GFN1-xTB (tight binding) predicts that Al₃InP₄ (space group P-43m) has a V/N of 22.7 Å³ per atom.
GGA-PBE gives Li₃AgF₄ (space group Im-3m) a V/N of 10.8 Å³ per atom.
PET-OMat-S (machine-learned potential) gives D022 VPt₃ (space group I4/mmm) a V/N of 14.9 Å³ per atom. Experiment gives it a volume of 14.58 Å³/atom (diffraction).
PET-OMAD-S+D3(BJ) (machine-learned potential) gives WMoTeSSe₂ (space group Pm) a V/N of 19.2 Å³ per atom.